Computed values

WCo4Pt (F-43m) / MACE-MPA-0 (machine-learned potential) / lowest zone-centre optic mode frequency (negative when imaginary): 81.99 cm⁻¹
PdSnF₆ (R-3m) / N12 / lowest zone-centre optic mode frequency (negative when imaginary): -85.20 cm⁻¹
CdHgZn₄S₆ (P3m1) / HLE16 / mh* (harmonic average over directions): 0.825 m_0
Sr3V2O8 (R-3m), +2% biaxial strain in the (10-10) plane / HSE / a-axis length: 5.592 angstrom / c: 20.46 angstrom / volumetric mass density: 4.347 g/cc / mean nearest-neighbour distance: 1.889 angstrom / shortest center-to-vertex distance in the O coordination polyhedron: 1.688 angstrom / longest center-to-vertex distance in the O coordination polyhedron: 1.712 angstrom [lab value: unstrained Sr3V2O8 (R-3m): a = 5.619, c = 20.105 Å (powder, 295 K, combined X-ray and neutron Rietveld refinement)]
Sr₂CuGe (R3m) / r²SCAN (remark: doubtful: two programs disagree under PBEsol) / net magnetic moment μ: 0.1 Bohr magnetons per atom
CaSr₄O₅ (C2/m) / PET-MAD-S 1.6 (machine-learned potential) / volume per atom: 17 A^3/atom
Zr₃AlN (Cmcm), (010) plane strained biaxially by +0.8% / SevenNet-0 (machine-learned potential) / strain energy: 1.113 meV atom⁻¹ / average in-plane stress (tensile positive): 1.246 GPa
CaMg₂As₂O₈ (R-3) / SevenNet-0 (machine-learned potential) (remark: without LO-TO splitting) / highest optical phonon frequency at Γ: 876 cm⁻¹
Co₃Si (P6₃/mmc), uniaxially strained by -3% along [1-100] / GGA-PBEsol / D(E) averaged from about 0.2 eV below to about 0.2 eV above EF: 1.117 states/eV per atom / strain energy: 11.47 meV atom⁻¹ / longitudinal stress in uniaxial tension (+) or compression (−): -12.28 GPa
Al₃S₄ (Fd-3m) / OFR2 / D(E) averaged from about 0.4 eV below to about 0.4 eV above EF: 0.242 states/eV per atom / ΔE (vs. C2/m phase): -28.07 meV atom⁻¹
CsKSe (P4/nmm) / GGA-PBEsol / polycrystalline transverse sound velocity: 1.390 km/s / elastic Debye temperature θD: 137.1 K
InAuSn (I4/mmm) / r²SCAN / ΔEf: 0.0 eV per atom
LaFeIrSn2 (I-4m2) / DFT-LDA (remark: not the ground state) / net magnetic moment μ: 0.4 Bohr magnetons per atom
Ti₆MoFe (I4/mmm) / GGA-PBEsol / ΔEf: -0.1 eV per atom
stannite Cu2HgSiTe4 (I-42m), at 2 GPa / evGW@r²SCAN / theoretical min. direct gap: 0.681 eV
NbSn₂PtTe₈ (P3m1) / vdW-DF2 / D(E) averaged from about 0.4 eV below to about 0.4 eV above EF: 0.596 states/eV per atom
KNaTa₂O₆ (Amm2) / DFT-LDA (remark: doubtful) / electron effective mass m*: 0.39 m_0
Ba₄CuAgAu₂O₈ (I4/mmm) / r²SCAN / a-axis length: 5.547 angstrom / c: 18.26 angstrom / volumetric mass density: 7.347 g/cc / mean nearest-neighbour distance: 2.156 angstrom
TaMnPt₆ (P4/mmm) / GGA-PBEsol / volumetric mass density: 19.45 g/cc / mean nearest-neighbour distance: 2.758 angstrom / a-axis length: 5.545 angstrom / c: 3.905 angstrom / mean bond length between the Pt site and its 12 nearest neighbours: 2.769 angstrom
Ir2PtNi (Pmm2) / HSE / D(E) averaged from about 0.2 eV below to about 0.2 eV above EF: 0.807 states/eV per atom / average Fermi velocity: 4.441 10⁵ m/s
orthorhombic perovskite yttrium scandate, uniaxially strained by -3% along [001] / GGA-PBEsol / volume per atom: 12 A^3/atom
Ag₃Cd₂SbO₆ (C2/m) / r²SCAN / theoretical VBM–CBM gap: 0.6 eV
Ti3Ni3PtBi4 (Cm) / SevenNet-0 (machine-learned potential) / ΔEf: -0.3 eV per atom
C₁₀H₅ClO₃ (P-1) / HSE06+D3(BJ) (remark: doubtful) / mh* (harmonic average over directions): 7.622 m_0